Simulation summary

Tersoff (force field) run on tetragonal ordered Ge0.25Si0.75 [No. 115], under biaxial strain of +2% in the (100) plane finished: mean atomic volume = 21.2 Å³/atom
PBE run on cubic ZnCd3N [No. 221] finished: mean atomic volume = 19.9 Å³/atom
optB86b-vdW run on orthorhombic Cr3B4 [No. 71] finished: mean atomic volume = 7.9 Å³/atom [measured: volume = 8.20 Å³/atom (diffraction)]
PBEsol run on Y6ScGaN8 [P2/m] finished: mean atomic volume = 13.3 Å³/atom
PET-OMat-S (machine-learned potential) run on Zr3Sn [Fm-3m] finished: mean atomic volume = 22.2 Å³/atom [measured: Zr3Sn (Pm-3n): volume = 22.31 Å³/atom (diffraction)]
PW91 run on 21R-silicon carbide finished: mean atomic volume = 10.7 Å³/atom [measured: SiC (P3m1): volume = 10.34 Å³/atom (diffraction)]
PBEsol run on rhombohedral Cr3Li2TeO8 [No. 166] finished: mean atomic volume = 10.8 Å³/atom
PET-OMat-S (machine-learned potential) run on trigonal AgLiB2C2 [No. 164] finished: mean atomic volume = 8.9 Å³/atom
PBE run on Zn2PbSn [Pm], +1% biaxial strain in the (001) plane finished: mean atomic volume = 23.2 Å³/atom
GFN1-xTB (tight binding) run on zinc blende Si0.5Ge0.5 [No. 216] finished: mean atomic volume = 23.1 Å³/atom
PET-OMat-S+D3(BJ) (machine-learned potential) run on rhombohedral LaKNBr [No. 160] finished: mean atomic volume = 24.9 Å³/atom
MACE-MPA-0 (machine-learned potential) run on ilmenite-type lithium tantalate finished: mean atomic volume = 11.6 Å³/atom [measured: LiTaO3 (R3c): volume = 10.56 Å³/atom (diffraction)]